Crystal  Symmetry  Case  Functional  Cell volume per atom [Å³ per atom]  measured
LaYNi4Ga2  P-6m2  +2.4% biaxial strain in the (0001) plane  SevenNet-0 (machine-learned potential)  18  -
willemite-II Si₃N₄  -  -  GFN1-xTB (tight binding)  10  Si3N4 (P63/m): volume = 10.39 Å³/atom (200 K, diffraction)